First-principles data

We ran PBE+D3(BJ) on the (100) surface of Ag2Na2OTe in Cmm2 (16.3 Å film) and found that its IP is 4.24 eV.

We ran LDA on Nb2WVO8 in P2/m, monoclinic and found that its a-axis length is 4.791 Å, its b is 2.814 Å, its cell length c is 9.583 Å, its D_calc is 7.050 g/cm³, its average nearest-neighbor distance ⟨d_NN⟩ is 1.945 Å and its lattice parameter β (conventional cell) is 90.24 deg.

When the (10-10) surface of ordered Ge0.75Sn0.25 in P-3m1, trigonal (film thickness: 3.6 Å, termination: H) is calculated with PBEsol, the centre-to-centre vertical distance between the film's highest and lowest atoms other than hydrogen is 2.292 Å and the minimum pair distance r_min (H atoms omitted) is 2.430 Å.

When the (001) surface of Ti3CN2 in Immm, orthorhombic (t_film = 4.5 Å) is calculated with PBE (remark: doubtful: it includes the strain energy of another functional's geometry), the surface formation energy is 2.76 J/m2.

We ran WC on ordered Cd0.25Mg0.75Se in P-43m, cubic and found that its V/N is 27.3 A^3/atom.

We ran PET-OMat-S (machine-learned potential) on the (100) surface of tetragonal yttrium oxide fluoride in P4/nmm, tetragonal (t_film = 9.5 Å) and found that its surface formation energy is 1.01 J/m2.

We ran PBEsol on neutral Si_Ge in Ge2SiN4 in Fd-3m, cubic (vs. pure elements, 28 atoms/cell) and found that its energy of formation is -2.31 eV.

When a sheet of WSSe in P-3m1 (2 layers) is calculated with PBE+D3(BJ), the calculated band gap E_g is 1.07 eV. As measured, WSSe (P3m1) has an optical gap of 1.84 eV (film, 1 layer, photoluminescence band centre).

We ran r2SCAN on neutral V_Sb (site 2 of 3) in ordered In0.75Ga0.25P0.25Sb0.75 in Pmm2, orthorhombic (vs. pure elements, 32 atoms/cell) (remark: doubtful: it includes the strain energy of another functional's geometry) and found that its energy of formation is 2.43 eV.

When neutral S_Se in ZrSSe in P3m1, trigonal (supercell of 27 atoms) is calculated with rev-vdW-DF2, the mean radial displacement of the defect's first coordination shell (positive outward) is -0.024 Å and the maximum host-atom displacement Δr_max is 0.024 Å.

We ran revPBE+D3(BJ) on the (010) surface of MgZnO2 in Pmmn (6.4 Å film) and found that its calculated direct gap E_g,dir is 2.332 eV. When MgZnO2 (alloy, P63mc) is measured, the band gap is 4.5 eV (film).

When neutral V_Ga in ordered Ga0.125Al0.875 in Cmmm, orthorhombic (supercell of 32 atoms) is calculated with PBEsol, the mean radial displacement of the defect's first coordination shell (positive outward) is -0.063 Å and the maximum host-atom displacement Δr_max is 0.141 Å.